Computed values

indium gallium nitride InGa5N6 in #156, ε_biax = +3% in the (0001) plane
functional: GFN1-xTB (tight binding)
atomic volume: 14.2 Å³ per atom

FeSi-type MnSi, uniaxial strain ε = +1% along [110]
functional: PET-OMat-S (machine-learned potential)
total energy per atom referenced to zero strain: 1.040 meV per atom
uniaxial stress (tension positive): 2.900 GPa

zinc gallium indium oxide Zn2GaIn3O8 in #166
functional: HSE06@PBE
theoretical lowest direct bandgap: 3.006 eV

iron tin silicide Fe2SnSi in #187
functional: DFT-PBEsol
lattice parameter along the a axis: 5.013 Å
c-axis length: 8.189 Å
density: 7.226 g/cm3
mean NN distance: 2.444 Å

barium germanide BaGe in #63
functional: DFT-PBEsol
ΔHf: -0.63 eV/atom

Ca2Mg4AsBi3 in #8, uniaxial strain ε = -1.2% along [001]
functional: SCAN
hole effective mass mh* harmonically averaged over directions: 0.152 m₀

lanthanum yttrium scandium oxide LaYSc2O6 in #164
functional: DFT-PBE
remark: doubtful: it includes the strain energy of another functional's geometry
ΔHf: -3.54 eV/atom

MgZnO2 in R3m, +1% biaxial strain in the (0001) plane
functional: DFT-PBE
static dielectric constant ε0: 8.1

niobium oxide Nb2O5 in #59
functional: DFT (LDA)
ΔHf: -3.03 eV/atom
expt.: Nb2O5 (phase not stated): formation enthalpy -1903.3 kJ/mol

NaPb3 intermetallic in #221
functional: DFT-PBEsol
remark: doubtful: the k-mesh, or the interpolation on it, may be too coarse
mean density of states in a window of roughly ±0.2 eV centred on EF: 0.505 states/eV per atom

NbTiN2 in P-6m2
functional: DFT-PBEsol
lowest Γ-point phonon frequency excluding acoustic modes (imaginary reported as negative): 204.3 cm-1

AlB3N4 in #187, under 1 GPa pressure
functional: GFN1-xTB (tight binding)
atomic volume: 11.1 Å³ per atom

SnGe2SiO8 in #35, ε_biax = +1% in the (001) plane
functional: DFT-PBE
lattice parameter along the a axis: 6.373 Å
lattice parameter b: 6.499 Å
c-axis length: 5.865 Å
density: 5.742 g/cm3
mean NN distance: 1.872 Å
shortest O nearest-neighbour distance: 1.824 Å

strontium bismuth niobium oxide Sr2BiNbO6 in #123
functional: DFT-PBEsol
remark: doubtful: it includes the strain energy of another functional's geometry
ΔHf: -2.40 eV/atom

barium cadmium phosphide BaCd2P2 in #164
functional: DFT-r2SCAN
hole effective mass mh* harmonically averaged over directions: 0.193 m₀

SrBiNO2 in I4/mcm
functional: DFT-PBEsol
lattice parameter along the a axis: 5.911 Å
c-axis length: 8.454 Å
density: 7.704 g/cm3
mean NN distance: 2.232 Å

lead hafnium fluoride Pb3HfF10 in #47
functional: DFT-PBE
effective mass of electrons: 0.46 m₀

potassium nickel fluoride K2NiF6 in #225
functional: vdW-DF-cx
theoretical E_gap: 1.56 eV

GeSi2N4 in #11, uniaxial strain ε = -1% along [010]
functional: HSE06@PBE
theoretical lowest direct bandgap: 5.407 eV

NiAs-type NiSe, under 5 GPa pressure
functional: DFT (LDA)
mean density of states in a window of roughly ±0.2 eV centred on EF: 0.581 states/eV per atom
average Fermi velocity: 4.438 10⁵ m/s

indium gallium aluminum phosphide In2Ga5AlP8 in #156, uniaxial strain ε = +1% along [1-100]
functional: DFT-PBEsol
atomic volume: 21.5 Å³ per atom

Si7C in #215, ε_biax = -1.5% in the (001) plane
functional: CHGNet 0.3.0 (machine-learned potential)
atomic volume: 17.1 Å³ per atom

magnesium osmium hydride Mg2OsH6 in #225, ε_biax = -1.5% in the (111) plane
functional: PET-OMat-S (machine-learned potential)
atomic volume: 8.1 Å³ per atom

vacancy-ordered double perovskite K2TiCl6, +1.6% strain along [110], no Poisson relaxation
functional: DFT-PBEsol
mean NN distance: 2.579 Å
shortest Ti nearest-neighbour distance: 2.332 Å
longest Ti bond length in the first coordination shell: 2.336 Å

Ga2AsBi in P-4m2, at 1.5 GPa
functional: DFT-PBEsol
atomic volume: 21.5 Å³ per atom

ZrTi3Si2Ge2 in #6
functional: DFT-r2SCAN
atomic volume: 16.1 Å³ per atom

cadmium telluride CdTe in #194
functional: DFT-r2SCAN
total density of states (TDOS) at EF: 0.169 states/eV per atom
average Fermi velocity: 3.968 10⁵ m/s
relative energy vs. the wurtzite polymorph: 191.5 meV per atom

Nb2SC in #44
functional: SevenNet-0 (machine-learned potential)
incompressibility: 198 GPa

lanthanum nitride LaN in #186, lattice parameters set to AcN values
functional: DFT-PBEsol
incompressibility: 56 GPa
expt.: LaN (Fm-3m): bulk modulus 135.5 GPa (powder, high-pressure XRD)

LiAsSe2 in #12, initially C2/m
functional: PET-MAD-S 1.6 (machine-learned potential)
incompressibility: 22 GPa

WNi2Cu intermetallic in #225
functional: MS2
mean density of states in a window of roughly ±0.2 eV centred on EF: 0.764 states/eV per atom
average Fermi velocity: 2.808 10⁵ m/s

vanadium cobalt silicide VCoSi in #216
functional: DFT-PBEsol
effective mass of electrons: 0.34 m₀